* C20H17ClN2O4 in P1, #1, 3 GPa: PET-OMat-S+D3(BJ) (machine-learned potential) volume 9 Å³/atom; vs experiment: C20H17ClN2O4 (P1) at ambient pressure: volume = 10.29 Å³/atom (296 K, diffraction)